Simulation summary

formula & symmetry & system & expt. & functional & remark & result \\
\hline
ZnAg$_{2}$Ba$_{2}$O$_{2}$Se$_{2}$ & I4/mmm & - & - & GGA-PBEsol & - & direction-averaged hole mass m$_{h}$ (harmonic mean) 0.246 m0; modulus of rigidity (Hill average) 36.12 GPa; modulus of elasticity (Hill average) 92.75 GPa; second-order elastic constant C$_{11}$ 126.2 GPa; second-order elastic constant C$_{12}$ 72.20 GPa \\
In$_{2}$SSe$_{2}$ & I4$_{1}$md & at p = 2 GPa & - & HSE & - & computed smallest valence-to-conduction band gap at the same k-point 2.412 eV; median photon energy of the optical transitions 6.471 eV \\
Zn$_{4}$S$_{2}$SeTe & P3m1 & +2% uniaxial strain parallel to [0001] & - & HSE06@PBE & - & computed VBM–CBM gap 0.94 eV \\
hafnium zirconium selenide Hf$_{4}$ZrSe$_{10}$ & - & 2D slab, isotropic in-plane strain of +1.5% & - & GGA-PBEsol & - & electron affinity (EA) 5.03 eV \\
barium magnesium fluoride BaMgF$_{4}$ & Cmcm & - & BaMgF4 (Cmc21): volume = 14.44 Å³/atom (100 K, diffraction) & r²SCAN & - & cell volume per atom 14.1 Å³ per atom \\
CdLiPS$_{4}$ & I$\bar{4}$ & - & - & HSE & - & computed smallest valence-to-conduction band gap at the same k-point 4.437 eV; direction-averaged hole mass m$_{h}$ (harmonic mean) 1.030 m0 \\
ZrTa3C3Si & R3m & - & - & MACE-MPA-0 (machine-learned potential) & - & enthalpy of formation -0.61 eV atom⁻¹ \\
La$_{2}$Ru$_{3}$CoZn$_{4}$ intermetallic & P$\bar{4}$m2 & - & - & r²SCAN & - & density 8.148 g/cm^3; mean nearest-neighbour (NN) spacing 2.597 Å; unit cell dimension a 4.468 Å; length of lattice vector c 9.205 Å; avg. NN distance at the Zn site (5 neighbors) 2.475 Å \\
Co$_{3}$Pt$_{2}$PdNi$_{2}$ intermetallic & Pmmm & uniaxial ε_[001] = +2.4%, ε$_{⊥}$ = 0 & - & r²SCAN & - & electronic DOS in a window of about ±0.2 eV centered on the Fermi energy 0.810 states/eV per atom; spin polarization near E$_{F}$ -64.39 %; max. atomic spin moment m$_{s}$ 2.169 μB; E(ε) − E(0) 5.987 meV atom⁻¹; axial stress under uniaxial loading (tensile positive) 6.433 GPa \\
tantalum niobium gallium carbide TaNbGaC & Pm & - & - & LDA+SOC & - & electronic DOS in a window of about ±0.2 eV centered on the Fermi energy 0.358 states/eV per atom \\
infinite-layer NiSrO$_{2}$ & - & - & - & GGA-PBEsol & - & B$_{0}$ 130 GPa \\
VFePd4 & Cmmm & - & - & r²SCAN & doubtful & transverse acoustic velocity v$_{T}$ in polycrystalline form 2.678 km/s; θ$_{D}$ from elastic constants 367.4 K \\